AsFePd (P4/nmm) / PBEsol+DMFT / maximum long-time d-shell magnetic moment in the paramagnetic phase 1.949 Bohr magnetons / largest instantaneous d-shell magnetic moment 2.431 Bohr magnetons / quasi-particle mass in units of the bare band mass 4.712
Sr2Ag2NiO2Se2 (I4/mmm) / HSE / net magnetic moment μ 0.22 μB per atom
CrNi6W (Pmm2), -1% uniaxial strain along [010] / GGA-PBEsol / average volume per atom 11.0 Å³/atom
Cs2HfBr5I (I4mm), +1% biaxial strain in the (110) plane / GGA-PBEsol (remark: doubtful) / electron effective mass 1.34 m₀
PtF2 (platinum(II) fluoride) (Pa-3) / PET-OMat-S (machine-learned potential) / average volume per atom 13.5 Å³/atom
BaGe2IrPb (I4mm) / SevenNet-l3i5 (machine-learned potential) / elastic stiffness c44 18.22 GPa / Voigt-Reuss-Hill Poisson ratio ν_VRH 0.364 / polycrystalline longitudinal sound velocity 3.252 km/s / polycrystalline shear wave velocity 1.505 km/s / θD from the mean sound velocity 173.7 K
Ta2Nb9 (C2/m), +3% uniaxial strain along [001] / GGA-PBEsol / calculated energy gap 0.00 eV
hcp argon (P63/mmc) / RS-DDH / calculated energy gap 14.12 eV [expt.: Ar (Fm-3m): band gap = 14.16 eV (limit of the j=3/2 exciton series)]